{"compound": "tetragonal FeMg₂Rh₄Zr", "space_group": "P4/mmm, no. 123", "system": "point defect Sn(Mg) (site 1 of 2), on 1 of 8 sublattice sites", "method": "DFT (PBEsol)", "density of states N(E) averaged over approximately E_F ± 0.4 eV [states/eV per atom]": 0.481, "spin polarisation in the vicinity of the Fermi level [%]": -45.49, "M_tot per cell [Bohr magnetons]": 17.25, "max. atomic spin moment m_s [Bohr magnetons]": 3.290}
{"compound": "monoclinic H₂MnO₅P", "space_group": "C2/c, no. 15", "system": "point defect S(O) (next to 1 P), on 1 of 20 sublattice sites", "method": "PBEsol+DMFT", "remark": "not the ground state", "largest long-lived d-shell local moment in the paramagnetic state [Bohr magnetons]": 4.015, "instantaneous d-shell moment (maximum over sites) [Bohr magnetons]": 4.098}
{"compound": "VPdS2", "space_group": "P-6m2", "system": "(11-20) surface, 9.2 Å film", "method": "r2SCAN meta-GGA", "calculated bandgap energy [eV]": 0.00}
{"compound": "La2Pd5Si2", "space_group": "P4/mmm", "system": "neutral La vacancy (12-fold site), 36-atom cell, from the pure elements", "method": "DFT (PBEsol)", "E_f [eV]": 4.18}
{"compound": "orthorhombic AuCu₂Zn", "space_group": "Pmmm, no. 47", "system": "point defect Ag(Cu), on 1 of 16 sublattice sites", "method": "r2SCAN meta-GGA", "density of states N(E) averaged over approximately E_F ± 0.4 eV [states/eV per atom]": 0.273}
{"compound": "orthorhombic CdHg₄SeTe₄(010) surface", "space_group": "Imm2, no. 44", "system": "slab thickness = 4.6 Å", "method": "DFT (PBEsol)", "ionization energy [eV]": 5.08}
{"compound": "trigonal Fe₅Ge", "space_group": "P3̄m1, no. 164", "method": "DFT (PBEsol)", "lowest zone-centre optic mode frequency (negative when imaginary) [cm-1]": 168.8}
{"compound": "monoclinic Au₂BaMgZn", "space_group": "C2, no. 5", "method": "r2SCAN meta-GGA", "mean atomic volume [Å³ per atom]": 23.9}
{"compound": "monoclinic Ag₂SnTe₃", "space_group": "Cc, no. 9", "system": "point defect Sb(Te) (site 3 of 3), 5.56% Sb substitution", "method": "DFT-LDA", "calculated energy of the lowest unoccupied state relative to the highest occupied state [eV]": 0.000}
{"compound": "rhombohedral Ga₂Se₆Zn₃", "space_group": "R3, no. 146", "system": "point defect Li(Zn), on 1 of 9 sublattice sites", "method": "r2SCAN meta-GGA", "substitution energy [eV]": 0.25}
{"compound": "monoclinic LaO₃Sc", "space_group": "P2₁/m, no. 11", "method": "SevenNet-l3i5+D3(BJ) (machine-learned potential)", "lowest zone-centre optic mode frequency (negative when imaginary) [cm-1]": 98.85}
{"compound": "wurtzite BP", "space_group": "P63mc", "method": "MS1", "mean atomic volume [Å³ per atom]": 11.7, "experimental value": "BP (F-43m): volume = 11.68 Å³/atom (diffraction)"}